Simulation summary

MoFeIrPb (space group R3m) was studied in optB88-vdW, where its magnetization M equals 0.00 μB per atom.

Within r2SCAN+rVV10, CrSb2 (space group Pnn2) is found to have a magnetization M of 0.00 μB per atom. As measured, CrSb2 (I4/mcm) has a saturation moment per atom of 0.4 μB (saturation moment).

Fe9Co2Pd (space group P4/mmm) was studied in PBEsol, where its magnetization M equals 2.24 μB per atom.

Within PBEsol, Rb2MnCl4 (space group I4/mmm) is found to have a magnetization M of 0.71 μB per atom.

Within r2SCAN-L, Ba3IrO6 (space group Fm-3m) is found to have a magnetization M of 0.30 μB per atom.

Mn3Fe7Ni2Pd2 (space group P4mm) was studied in GAM (remark: doubtful: the result may owe much to the strain of another method's geometry), where its magnetization M equals 2.24 μB per atom.

2H-VS2 (space group P63/mmc) (+1.2% shear strain between [1-100] and [0001]) was studied in rev-vdW-DF2, where its magnetization M equals 0.25 μB per atom.

UCu2P2 (space group P-3m1) (+1.5% biaxial strain in the (10-10) plane) was studied in r²SCAN, where its magnetization M equals 0.40 μB per atom.

Cr4AgZnO8 (space group F-43m) was studied in PBEsol, where its magnetization M equals 0.79 μB per atom.

Ir2CoPdSi2 (space group P3m1) (-1% (0001) biaxial strain) was studied in PBEsol, where its magnetization M equals 0.12 μB per atom.

WCo7 (space group Fm-3m) was studied in r²SCAN, where its magnetization M equals 1.10 μB per atom.

Within r2SCAN+SOC, CoPt2Cu (space group P4/mmm) is found to have a magnetization M of 0.65 μB per atom.